Computed values

Experimentally, HgCl (I4/mmm) has a band gap of 3.5 eV. When calomel (HgCl) is calculated with HSE06@PBE, the calculated E_gap is 3.26 eV.
We ran HSEsol on ScInO3 (R3c) (+0.5% biaxial strain in the (10-10) plane) and found that its calculated E_gap is 4.30 eV.
We ran DFT (PBEsol) on Ge3Si3N8 (P31c) and found that its calculated E_gap is 3.54 eV.
When Ga2PCl (P-6m2) is calculated with HSE06@PBE, the calculated E_gap is 1.52 eV.
When Si8C3Ge5 (Cm) (+2.4% biaxial strain in the (001) plane) is calculated with AM05, the calculated E_gap is 0.00 eV.
We ran PBE+D3(BJ) on PbZnTe2 (P-6m2) (at 0.5 GPa) and found that its calculated E_gap is 0.27 eV.
We ran DFT (PBE) on a 2D form of FeCoSeTe (remark: doubtful) and found that its calculated E_gap is 0.00 eV.
When SnSi3 (R3m) is calculated with WC (remark: doubtful: the gap is so narrow that the bands may be crossed or inverted), the calculated E_gap is 0.07 eV.
We ran HSE06 hybrid DFT on YSc4In3N8 (Pm) and found that its calculated E_gap is 2.29 eV.
Experiment gives unstrained TaNO (P21/c) an optical gap of 2.4 eV (at an unstated temperature, by diffuse reflectance). We ran DFT-LDA on beta-TaNO (P2_1/c) (+1.5% uniaxial strain along [100]) and found that its calculated E_gap is 1.88 eV.
We ran GW (G0W0@PBEsol) on In3ScN4 (P-43m) and found that its calculated E_gap is 1.56 eV.
In experiments on Mo2S3Se (alloy, P63/mmc), the optical gap is 1.79 eV (1 layer, photoluminescence). We ran optB88-vdW on Mo2S3Se (P3m1) and found that its calculated E_gap is 0.68 eV.
When InGa3P4 (Cm) (+2.4% biaxial strain in the (100) plane) is calculated with HSE06@PBE, the calculated E_gap is 1.57 eV.
When SiC (P63mc) is measured, the band gap is 3.3 eV (2H, 298 K, indirect, approximate). When 2H-SiC (started as wurtzite) is calculated with PBEsol+D3, the calculated E_gap is 2.20 eV.
As measured, Cd (P63/mmc) has a band gap of 0 eV (a metal, no gap). When hexagonal close-packed Cd is calculated with r2SCAN meta-GGA, the calculated E_gap is 0.00 eV.
We ran vdW-DF-C09 on VWO4 (I-4m2) and found that its calculated E_gap is 0.00 eV.